First-principles data

| Crystal | Space group | experiment | Theory | Remark | Enthalpy of formation [eV/atom] |
|---|---|---|---|---|---|
| TiW$_2$Pt | Ama2, no. 40 | - | r²SCAN | - | -0.28 |
| Sb$_3$S$_2$ | I4/mmm, no. 139 | - | RPA@r2SCAN | - | 0.13 |
| Ba$_2$ZrGeO$_6$ | P4/mmm, no. 123 | - | GGA-PBEsol | - | -2.82 |
| Sc$_2$AgAl | Cmcm, no. 63 | - | r2SCAN+D3(BJ)-ATM | - | -0.40 |
| Al4P2AsSb | Pmm2 | - | GGA-PBEsol | - | -0.38 |
| KNbO$_3$ | P4mm, no. 99 | KNbO3 (orthorhombic perovskite, Amm2): formation enthalpy -1336 kJ/mol (powder, 298 K, oxide melt solution calorimetry with thermochemical cycle) | MACE-MPA-0 (machine-learned potential) | - | -2.60 |
| AuCu$_6$Zn | P4/mmm, no. 123 | - | TPSS | doubtful: it includes the strain energy of another functional's geometry | -0.05 |
| CsTlZrF6 | P312 | - | r²SCAN | - | -3.38 |
| CaIrAu | Imma, no. 74 | - | GGA-PBEsol | - | -0.45 |
| Li$_3$SbS$_4$ | I-42m, no. 121 | - | r2SCAN+D4 | - | -1.05 |
| Fr$_2$Au$_6$Se$_3$S | Cm, no. 8 | - | optPBE-vdW | - | -0.49 |
| MgSc$_2$In | Fm-3m, no. 225 | - | MS-PBEl | - | -0.34 |
| ordered PbSe$_{0.75}$Te$_{0.25}$ | R3m, no. 160 | - | HSE | - | -0.40 |
| YNaSTe | Cmmm, no. 65 | - | MACE-MPA-0 (machine-learned potential) | - | -1.52 |
| GaAl$_3$N$_2$P$_2$ | P3m1, no. 156 | - | GGA-PBEsol | - | -0.52 |
| AgY$_2$AsTe$_2$ | I-4m2, no. 119 | - | GGA-PBEsol | - | -0.77 |